Simulation summary

1. Sc3FeCo2 in P4/mmm: r²SCAN volume per atom 16 A^3/atom
2. MgZrAs2Se6 in R3: r2SCAN+rVV10 D_calc 4.90 g/cm³, decomposition energy ΔE_d (compound minus competing phases) 144 meV/atom, cohesion energy 3.71 eV atom⁻¹
3. In2HfO5 in P-3m1: r²SCAN volume per atom 13 A^3/atom
4. NaSmS2 in R-3m: r²SCAN heat of formation -2.1 eV atom⁻¹
5. MgTiN2 in R-3m: r²SCAN bulk elastic modulus 218 GPa
6. Cs2SbBrCl5 in I4_1/amd: HSEsol computed direct gap E_g^dir 0.73 eV, bandgap calculated with spin–orbit coupling (SOC) 0.69 eV, D_calc 3.70 g/cm³, decomposition energy ΔE_d (compound minus competing phases) 2 meV/atom
7. gamma-NaFeO2: HSE maximum magnetic moment on an individual atom 3.74 μ_B, net magnetization 0.00 T, E(lowest non-FM order) − E(FM) -289 meV per magnetic atom [experimental value: NaFeO2 (R-3m): saturation moment per atom = 1.25 μB (in a saturating field, pulsed-field magnetization to 25 T); NaFeO2 (β, Pna21): ordered moment = 4.2 μB (for Fe, 290 K)]
8. Mg2AsBr in I-42d: HSE computed energy gap 2.2 eV